First-principles data

TeO2 (space group P212121) was studied in HSE06, where its calculated min. direct gap equals 4.43 eV and its calculated fundamental gap including spin–orbit effects equals 4.14 eV. When TeO2 (P43212) is measured, the band gap is 3.69 eV (powder, 295 K, diffuse reflectance). When TeO2 (alpha-TeO2 (paratellurite), P41212) is measured, the smallest direct gap is 3.79 eV (powder, diffuse reflectance spectroscopy).

Within r2SCAN, a neutral Ca vacancy in Ca2PtZn2As3 (space group P63/mmc) is found to have a ΔM_tot per vacancy of 0.00 μ_B.

tetragonal N₃YZr₂ (space group I4/mmm, no. 139) was studied in r2SCAN, where its ρ_calc equals 6.77 g/cm³, its E_hull (compound itself excluded from the hull) equals 46 meV atom⁻¹, its cohesive energy E_c equals 6.90 eV/atom and its DOS at the Fermi level equals 0.25 per eV per atom.

Within r2SCAN, rhombohedral Cs₁₀Ir₉LaO₃₀ (space group R3̄m, no. 166) is found to have an area-averaged γ of the equilibrium crystal shape (ECS) of 0.38 J/m², a Wulff area fraction of the main facet family of 60 %, a flatness of the equilibrium crystal habit of 1, a particle elongation (Gibbs–Wulff construction) of 2.66, an equilibrium morphology sphericity of 0.81 and an energy of formation for a particle 5 nanometres in size of -1.271 eV/atom.

Within r2SCAN, orthorhombic Ce₂O₄Sr (space group Cmcm, no. 63) is found to have a ρ_calc of 6.15 g/cm³, an E_hull (compound itself excluded from the hull) of 44 meV atom⁻¹ and a cohesive energy E_c of 6.43 eV/atom.

trigonal Cu₂GeI₄ (space group P3̄m1, no. 164) was studied in HSE06 with spin-orbit coupling, where its calculated band gap equals 1.97 eV.

2H-CSi was studied in G₀W₀@r2SCAN, where its offset of the lowest direct bandgap above the fundamental bandgap in one-shot GW before excitonic corrections equals 1.89 eV.

Within r2SCAN+rVV10, Ba2RuH6 (space group Fm-3m) is found to have a bulk modulus K of 46 GPa.

Within r2SCAN, mullite-type Bi₂Fe₄O₉ is found to have a largest local moment of 3.82 μ_B, a magnetic polarization J of 0.00 T and an energy of the lowest non-ferromagnetic order relative to the ferromagnetic state of -284 meV per magnetic atom. As measured, it has an ordered moment of 3.52 μB (single crystal, for Fe, 15 K, single-crystal neutron diffraction).

cubic BaHNaO (space group F4̄3m, no. 216) was studied in r2SCAN+rVV10, where its shear modulus μ equals 11 GPa and its Young's modulus equals 28 GPa.

Within r2SCAN+rVV10, against HSE06's band edges, interstitial H in tetragonal BiCuI₄ (space group P4₁22, no. 91) is found to have a donor ionization energy ΔE_D from the conduction band edge of 1.12 eV, an acceptor CTL w.r.t. VBM of 1.30 eV, a distance of the deepest charge transition level from the closer band edge of 1.12 eV and an E_f(H_i⁺, E_F = E_VBM) of 0.51 eV.

monoclinic Bi₂CaGd₃NaO₁₃Te₂ (space group C2/m, no. 12) was studied in r2SCAN (remark: the magnetic order is undecided), where its largest local moment equals 6.87 μ_B, its magnetic polarization J equals 0.21 T and its energy of the lowest non-ferromagnetic order relative to the ferromagnetic state equals -2 meV per magnetic atom.

orthorhombic BeI₄Zn (space group Pnma, no. 62) was studied in r2SCAN+rVV10, where its bulk modulus K equals 14 GPa.

Within HSE06, orthorhombic GeMgP₂ (space group Pna2₁, no. 33) is found to have a calculated band gap of 2.13 eV. In the lab, GeMgP2 (sphalerite, F-43m) shows a band gap of 2.0 eV.

ScTiSb (space group P4/nmm) was studied in r2SCAN+rVV10, where its enthalpy of formation equals -0.83 eV/atom.

Within r2SCAN, a (112̄2)-oriented surface of hexagonal ReSi₄V (space group P6₄22, no. 181) is found to have a γ_surf of 1.95 J/m².